Formula	Space group	Case	measured	Functional	Remark	Result
ordered CdSe0.4Te0.6	R3m	+3.38% shear deformation between [1-100] and [11-20]	-	PET-OMAD-S (machine-learned potential)	-	strain-induced change in total energy 1.745 meV atom⁻¹; shearing stress (τ) 0.536 GPa
vanadium diselenide (VSe2)	-	2D sheet	-	PBE	doubtful	density of states N(E) averaged over approximately EF ± 0.2 eV 0.483 states/eV per atom; max. atomic spin moment ms 0.735 μ_B
AlB2P2Sb	P3m1	-	-	PBE	-	polycrystalline transverse sound velocity 4.417 km/s; elastic Debye temperature θD 564.8 K
tin monoxide (SnO)	-	2D sheet, +1.2% uniaxial strain along the shortest lattice vector	-	PBE	-	strain-induced change in total energy -0.028 meV atom⁻¹; uniaxial stress as force per unit width (positive for tension) -0.022 N/m
Ag9InSnSb	P4mm	+2.4% uniaxial strain along [110]	-	r²SCAN+rVV10	-	density of states N(E) averaged over approximately EF ± 0.4 eV 0.301 states/eV per atom
SiGe	P-6m2	+1.6% biaxial strain in the (0001) plane	-	GFN1-xTB (tight binding)	-	strain-induced change in total energy 5.751 meV atom⁻¹; mean biaxial stress (tension positive) 2.420 GPa
Ag5AsBr2	R-3m	-	-	MACE-MPA-0 (machine-learned potential)	-	min. optical phonon freq. at Γ (imag. as negative) 19.55 cm-1
hafnium oxide (HfO2)	Pbcn	-	-	PBEsol	-	structural energy difference relative to the Pa-3 form -118.3 meV atom⁻¹
SnMgO2	P21/m	-	-	PET-OMAD-S (machine-learned potential)	-	volume 16.1 Å3/atom
AlB5N6	P-62m	-4.5% [1-100] uniaxial strain, lateral dimensions fixed	-	PBE+D3(BJ)	-	average nearest-neighbour interatomic distance 1.445 Å; shortest B–neighbor distance in the first coordination shell 1.371 Å; longest B bond length in the first coordination shell 1.500 Å
TaWC	P3m1	-	-	PBE	-	volume 13.3 Å3/atom
L10 IrV	P4/mmm	-	volume = 13.79 Å³/atom (diffraction)	PBEsol	-	volume 13.5 Å3/atom
ordered Mg0.75Cd0.25F2	Pmmm	-	-	HSE06@PBE	-	calculated band gap 6.98 eV
GdCuAl	P63mc	on the lattice of GdCuSn	-	PBE	-	average nearest-neighbour interatomic distance 2.834 Å; Al-site bond length averaged over the 3 nearest neighbours 2.641 Å
RuNbO4	Cmmm	-	-	MACE-MPA-0 (machine-learned potential)	-	min. optical phonon freq. at Γ (imag. as negative) -98.75 cm-1
InNaO	P4/mmm	(001) in-plane biaxial strain of +1.5%, no out-of-plane cell relaxation	-	revTPSS	-	density of states N(E) averaged over approximately EF ± 0.2 eV 0.222 states/eV per atom; average band velocity magnitude at EF 5.284 10⁵ m/s
Ba2AuSbS4	Pmmm	at p = 1.5 GPa	-	PBEsol	-	volume 26.9 Å3/atom
GeSb2Se4	I-4m2	-	-	r2SCAN	doubtful: it includes the strain energy of another functional's geometry	formation energy per atom -0.14 eV/atom
TiWCo6	P4/mmm	-	-	EAM (force field)	-	compression modulus 170 GPa
Al2NP	R3m	-	-	LDA	without LO-TO splitting	highest Γ-point phonon frequency 655 cm-1
Rb2SnAs2	Ibam	-	-	PET-MAD-S 1.6 (machine-learned potential)	-	formation energy per atom -0.55 eV/atom
ZrSi3O8	P3m1	-	-	HSE06	-	calculated minimum vertical band gap 6.057 eV
ordered W0.75Mo0.25O3	P4mm	biaxial ε∥ = -1.6%, (001) plane	-	PBE	doubtful	strain-induced change in total energy 9.240 meV atom⁻¹
GeSi3C3Sn	Cm	-	-	r2SCAN	-	a-axis length 12.72 Å; cell parameter along the b axis 3.356 Å; cell length c 5.922 Å; density 4.605 g cm⁻³; average nearest-neighbour interatomic distance 1.976 Å; β (conventional cell) 117.3 °
Rb4CuPBr3	P-6m2	at p = 2 GPa	-	revTPSS	-	magnetic moment per atom 0.02 μB per atom
WSe3	P6/mmm	-	-	PBE	-	density of states N(E) averaged over approximately EF ± 0.4 eV 0.753 states/eV per atom; VRH shear modulus G 29.35 GPa; Hill Young's modulus EH 75.16 GPa; c11 117.6 GPa; c12 29.78 GPa; c13 16.75 GPa
TaCrN2	P-3m1	-	-	SevenNet-l3i5 (machine-learned potential)	-	formation energy per atom -0.57 eV/atom
palmierite-type Sr3P2O8	-	-	a = 5.388, c = 19.786 Å (300 K, diffraction), density = 4.53 g/cm³ (trigonal)	LDA	-	a-axis length 5.307 Å; cell length c 19.51 Å; density 4.742 g cm⁻³; average nearest-neighbour interatomic distance 1.750 Å; shortest Sr–neighbor distance in the first coordination shell 2.396 Å; longest Sr bond length in the first coordination shell 2.707 Å
La3BiAl2O9	P4/mmm	-	-	PBEsol	-	formation energy per atom -2.72 eV/atom
KFe2S6	Fd-3m	at p = 2 GPa	-	PBE	not the ground state	density of states N(E) averaged over approximately EF ± 0.4 eV 0.787 states/eV per atom; spin polarization near EF -29.01 %; max. atomic spin moment ms 1.626 μ_B
Mn6IrPd	P-6m2	-	-	PBEsol	-	formation energy per atom -0.12 eV/atom
HgGaS2Cl	P2/m	-	-	MACE-MPA-0 (machine-learned potential)	-	VRH shear modulus G 11.72 GPa; Hill Young's modulus EH 32.19 GPa